tantalum iridium telluride (Pmn21) (-2% biaxial strain in the (001) plane) was studied in MACE-MPA-0+D3(BJ) (machine-learned potential), where its E_strain equals 8.746 meV atom⁻¹ and its direction-averaged in-plane stress σip (positive for tension) equals -2.736 GPa.
wurtzite GaAs (P63mc) (at 2 GPa) was studied in DFT (PBEsol), where its hole effective mass (harmonic mean over directions) equals 0.107 mₑ. Experiment gives GaAs (F-43m) at ambient pressure a hole mass of 0.45 m_e (300 K).
Within PET-OMat-S (machine-learned potential), 2H-barium manganite (P63/mmc) (remark: without LO-TO splitting) is found to have an ω_max(Γ) of 639 1/cm. As measured, it has a highest zone-centre phonon of 660 cm⁻¹ (300 K, Raman scattering).
Within DFT-LDA, Zn2Ca (Imma) (at 2 GPa) is found to have a near-Fermi-level density of states (DOS, window half-width ≈ 0.2 eV) of 0.484 states/eV per atom.
Within MACE-MPA-0+D3(BJ) (machine-learned potential), MgAg2GeS4 (Fmm2) is found to have a cell volume per atom of 22 Å³/atom.
Within SevenNet-l3i5+D3(BJ) (machine-learned potential), BiSbO4 (P21/c) is found to have a cell volume per atom of 15 Å³/atom. Measurements on BiSbO4 (C2/c) find a volume of 12.86 Å³/atom (293 K, diffraction).
Within MACE-MPA-0 (machine-learned potential), Mg2PCl (R3m) (remark: without LO-TO splitting) is found to have an ω_max(Γ) of 376 1/cm.
BiTlCs2Br6 (Fm-3m) (+1.5% biaxial strain in the (001) plane) was studied in PET-OMat-S (machine-learned potential), where its E_strain equals 1.986 meV atom⁻¹ and its direction-averaged in-plane stress σip (positive for tension) equals 0.458 GPa.
Within DFT (PBE), epsilon-triiron nitride is found to have a mean distance to the closest neighbouring atom of 1.912 Å, a lattice parameter along the a axis of 4.674 Å, a lattice constant c of 4.322 Å and an average Fe-site bond length (2 nearest neighbors) of 1.912 Å. Experiment gives it a = 4.716, c = 4.394 Å (diffraction).
NiCoB (Fmmm) was studied in SevenNet-0 (machine-learned potential), where its cell volume per atom equals 9 Å³/atom.
Within HSE06@PBE, Rb2PbSnBr6 (P4/mmm) is found to have a computed minimum vertical band gap of 1.636 eV.
Within B3LYP, ordered In0.5Ga0.5Se0.5Te0.5 (P-6m2) (-0.5% biaxial strain in the (0001) plane) is found to have a computed minimum vertical band gap of 0.974 eV.
Pb3NiP4 (I-42m) (-1% biaxial strain in the (100) plane) was studied in DFT (PBE), where its cell volume per atom equals 26 Å³/atom.
Within PET-OMat-S (machine-learned potential), HfCrGa4 (Pmmm) (remark: without LO-TO splitting) is found to have an ω_max(Γ) of 242 1/cm.
Ni2CoFe2 (R-3m) (+1.5% biaxial strain in the (0001) plane, other dimensions held) was studied in DFT (PBEsol), where its mean distance to the closest neighbouring atom equals 2.478 Å, its min. Fe–1NN distance equals 2.488 Å and its maximum first-shell bond length around iron equals 2.578 Å.
Within GW (G₀W₀@PBE), h-boron nitride (P63/mmc) (+3% biaxial strain in the (0001) plane) is found to have a computed band gap Eg of 4.8 eV. In the lab, unstrained BN (hexagonal, P63/mmc) shows a band gap of 5.9 eV (direct).
BaCaTi2O6 (Fm-3m) was studied in BLYP, where its electron band mass equals 0.56 mₑ.
A sheet of MoSeTe was studied in MS2, where its computed band gap Eg equals 0.0 eV.
hcp copper (P63/mmc) (+2% biaxial strain in the (0001) plane) was studied in r2SCAN meta-GGA, where its cell volume per atom equals 12 Å³/atom. Experimentally, unstrained Cu (Fm-3m) has a volume of 11.50 Å³/atom (diffraction).
ordered Cd0.25Hg0.25Zn0.5Se (P3m1) was studied in r2SCAN meta-GGA, where its computed minimum vertical band gap equals 0.484 eV.
Within r2SCAN meta-GGA, Rb2NaAgTi2O6 (C2) (+6.75% shear strain between [001] and [010]) is found to have an electron band mass of 1.03 mₑ.
Within SevenNet-l3i5 (machine-learned potential), ordered Sc0.25Ga0.75N (Pm-3m) (+1.5% biaxial strain in the (110) plane) is found to have a cell volume per atom of 11 Å³/atom.
Within GLLB-SC, ordered Mg0.25Cd0.25Zn0.5S (Pm) (remark: doubtful) is found to have a hole effective mass (harmonic mean over directions) of 0.512 mₑ.
Be5Hf (P6/mmm) was studied in RPBE, where its near-Fermi-level density of states (DOS, window half-width ≈ 0.2 eV) equals 0.232 states/eV per atom.
Mg5CdTe6 (C2) (+2% uniaxial strain along [010]) was studied in DFT-LDA, where its maximum first-shell bond length around cadmium equals 2.801 Å and its strain averaged over the two transverse directions equals -0.510 %.
Within DFT-LDA, TaWMo2Se8 (P-6m2) (-1.6% biaxial strain in the (0001) plane) is found to have a near-Fermi-level density of states (DOS, window half-width ≈ 0.4 eV) of 0.212 states/eV per atom.
tetragonal lead titanate (P4mm) (-2.4% biaxial strain in the (001) plane) was studied in HSE06 hybrid DFT, where its computed band gap Eg equals 3.0 eV.
Within DFT (PBE), NbLi2AsO6 (R3) is found to have a ΔEf of -2.0 eV atom⁻¹.
4H-silicon carbide (-1% biaxial strain in the (10-10) plane) was studied in HSE06@PBE, where its computed band gap Eg equals 3.2 eV. In experiments on unstrained SiC (4H, P63mc), the band gap is 3.2 eV (indirect).
Within DFT (PBE), Sn5SbAs6 (Cm) is found to have a cell volume per atom of 26 Å³/atom.
zinc-blende AlAs (F-43m) (-1.5% biaxial strain in the (001) plane) was studied in PBE+D3(BJ), where its E_strain equals 3.600 meV atom⁻¹ and its direction-averaged in-plane stress σip (positive for tension) equals -1.712 GPa.
Within DFT (PBEsol), Al4Cu2Ni3Pt (P3m1) is found to have a cell volume per atom of 14 Å³/atom.